Calculated properties

When Zn3Cd2MgSe6 (Cm) is calculated with r²SCAN, the formation energy is -0.90 eV per atom.

We ran LDA on ordered Sn0.5Ge0.3Si0.2 (Cm) and found that its formation energy is 0.08 eV per atom.

When Cu2GeO3 (Imm2) is calculated with GGA-PBEsol, the formation energy is -0.87 eV per atom.

When AgPd5 (P4/mmm) is calculated with HSE (remark: doubtful: it includes the strain energy of another functional's geometry), the formation energy is -0.04 eV per atom.

We ran GGA-PBEsol on NiK4Sb2S8 (P-1) and found that its formation energy is -0.69 eV per atom.

We ran r²SCAN on NbAlPb2O6 (Pmm2) and found that its formation energy is -2.40 eV per atom.

When Zn2AgY (Fm-3m) is calculated with PET-OMat-S (machine-learned potential), the formation energy is -0.30 eV per atom.

When MgCu2GeO4 (I-4) is calculated with GGA-PBEsol, the formation energy is -1.35 eV per atom.

We ran GGA-PBEsol on ZnLiRbSe2 (I-4m2) and found that its formation energy is -1.07 eV per atom.

We ran HSE on ScNi (Cmcm) and found that its formation energy is -0.49 eV per atom. In experiments on ScNi (Pm-3m), the formation enthalpy is -89.3 kJ/mol (give or take 0.024, by direct synthesis calorimetry).

We ran AM05 on CaSr3S3O (Amm2) and found that its formation energy is -2.35 eV per atom.

When CdZnTe2 (I-42d) is calculated with rev-vdW-DF2 (remark: doubtful: it includes the strain energy of another functional's geometry), the formation energy is -0.39 eV per atom.